Simulation summary

According to DFT-PBEsol, tetragonal LiNSSr₂ (#123) has an elastic constant C33 of 110.8 GPa, an elastic constant C44 of 26.88 GPa, a Poisson's ratio (Hill average) of 0.215, a longitudinal speed of sound in a polycrystal of 5.429 km/s, a transverse speed of sound in a polycrystal of 3.273 km/s and an elastic Debye temperature of 396.2 K.

According to rev-vdW-DF2, tetradymite (Bi2Te2S) (R-3m) (-2% uniaxial strain along [11-20]) has a calculated band gap of 0.4 eV. In experiments on unstrained Bi2Te2S (R-3m), the band gap is 0.22 eV (polycrystal, from the Seebeck coefficient against temperature).